## MgNi₄Ga₃ (space group No. 166)
r²SCAN results
mean atomic volume: 12.3 Å³/atom

## Ca₂Pd₂Zn (space group No. 71)
r²SCAN results
ΔEf: -0.70 eV/atom

## ordered Hg₀.₅Mg₀.₅Se₀.₅Te₀.₅ (space group No. 31)
r²SCAN results
crystal density: 5.824 g/cm3
average distance from each atom to its closest neighbor: 2.673 angstrom
cell length a: 4.447 angstrom
unit-cell parameter b: 8.857 angstrom
cell length c: 6.248 angstrom
mean distance d_avg of the 4 nearest atoms from the Mg site: 2.650 angstrom

## KHgBr₃ (space group No. 221)
GGA-PBEsol results
electronic density of states near the Fermi level (within about 0.2 eV): 0.170 states/eV per atom
Hill-averaged shear modulus GH: 8.24 GPa
Young's modulus E in the Hill approximation: 22.57 GPa
elastic stiffness constant C11: 46.38 GPa
elastic stiffness constant C12: 20.23 GPa
elastic stiffness constant C44: 5.99 GPa

## Sc₂H₂FBr₃ (space group No. 156)
HSE06+D3 results
calculated band gap Eg: 4.02 eV

## ZnIn₂S₂TeSe (space group No. 1)
LAK results
onset energy of strong light absorption (abs. coeff. 10/μm): 2.865 eV
optical reflectivity at a wavelength of 589 nm: 22.18 %
index of refraction n for 589 nm light: 2.774
extinction coefficient at 589 nm: 0.125
index of refraction n for 193 nm light: 2.069
extinction coefficient at 193 nm: 1.920

## ordered Sr₀.₅Ca₀.₅F₂ (space group No. 63)
GGA-PBEsol results
calculated smallest direct gap: 5.568 eV

## ordered Zn₀.₅Hg₀.₅S₀.₂₅Se₀.₇₅ (space group No. 113)
B3PW91 results
calculated smallest direct gap: 1.226 eV
median optical transition energy: 5.569 eV

## C₁₀H₁₀Cl₂CdN₆O₂ (space group No. 2)
r2SCAN+D3(BJ) results
mean atomic volume: 10.6 Å³/atom

## Sr₄Ga₂C (space group No. 141)
SevenNet-l3i5 (machine-learned potential) results
remark: without LO-TO splitting
highest optical phonon frequency at Γ: 384 cm^-1

## B₆P₂AsSb₃ (space group No. 156)
SevenNet-l3i5 (machine-learned potential) results
elastic stiffness constant C44: 60.53 GPa
Poisson's ratio (Hill): 0.269
empirical-model Hv: 9.957 GPa
polycrystalline longitudinal sound velocity: 6.330 km/s
aggregate shear-wave velocity VS: 3.556 km/s
Debye temperature from elastic wave velocities: 477.2 K

## Ni₂In (space group No. 63)
PET-MAD-S 1.6 (machine-learned potential) results
mean atomic volume: 13.5 Å³/atom
measured: Ni2In (P63/mmc): volume = 13.56 Å³/atom (diffraction)

## C2N4O4S3 (space group C2/c)
r2SCAN+D3(BJ) results
cell length a: 13.78 angstrom
unit-cell parameter b: 8.435 angstrom
cell length c: 8.393 angstrom
crystal density: 2.058 g/cm3
average distance from each atom to its closest neighbor: 1.378 angstrom
lattice parameter β (conventional cell): 127.4 degrees
measured: b = 8.436 Å (single crystal, 293 K, single-crystal X-ray diffraction, on the paper's own axes)

## Ga₄SnSe₈ (space group No. 160)
PET-MAD-S 1.6 (machine-learned potential) results
min. optical phonon freq. at Γ (imag. as negative): 29.67 cm^-1

## Ba2VInAl2S8 (space group P-42m)
HSE06 results
K0: 32 GPa

## Cu₂In₃Bi (space group No. 42)
r²SCAN results
mean atomic volume: 20.8 Å³/atom

## GdCoGe₃ (space group No. 107), on the lattice of LaCoGe3
optB86b-vdW+U+SOC results
net spin moment: 1.40 Bohr magnetons per atom

## MgZn₂Te₃ (space group No. 44)
r²SCAN results
total energy with respect to the Cc-ordered phase: 0.245 meV per atom

## K2TeO2F4 (space group I4/m), on the lattice of Rb2TeO2F4
HSE06 results
calculated band gap Eg: 5.33 eV

## Sc₃BiSeS₅ (space group No. 11)
r²SCAN results
ΔEf: -1.69 eV/atom

## Sc₂RePt₃Si₄ (space group No. 115)
MACE-MPA-0 (machine-learned potential) results
elastic stiffness constant C44: 36.49 GPa
Poisson's ratio (Hill): 0.390
polycrystalline longitudinal sound velocity: 4.803 km/s
aggregate shear-wave velocity VS: 2.036 km/s
Debye temperature from elastic wave velocities: 269.4 K

## LuNiPb (space group P63mc), at 8 GPa
GGA-PBEsol results
electronic density of states near the Fermi level (within about 0.2 eV): 0.614 states/eV per atom

## Nb₂RuIrO₈ (space group No. 44), +1% biaxial strain in the (001) plane
TM results
mean atomic volume: 11.5 Å³/atom

## La6Bi3PTe2 (space group C2/m)
GGA-PBEsol results
electronic density of states near the Fermi level (within about 0.4 eV): 0.385 states/eV per atom